- anti-CdCl2-type Cs2O (R-3m), -1.5% biaxial strain in the (0001) plane: revPBE+D3(BJ) volume 33.4 A^3/atom [experiment: unstrained Cs2O (R-3m): volume 33.10 Å³/atom (diffraction)]
- Ca1 Cl5 Ti1 (C2/c, No. 15): GGA-PBE volume 25.5 A^3/atom
- Cd2 Mn1 O6 V1 (Cmcm, No. 63): PBE+U enthalpy of formation -1.50 eV/atom
- O6 Sn1 Sr2 Ti1 (I4/m, No. 87): SevenNet-l3i5 (machine-learned potential) volume 13.0 A^3/atom